Computed values

lithium iron(III) pyrophosphate (LiFeP2O7) (C2) by r2SCAN+U -> calculated smallest direct band-gap energy Eg,dir 3.00 eV; vs experimental value: LiFeP2O7 (P21): optical gap = 2.58 eV (single crystal, absorption edge in optical transmission)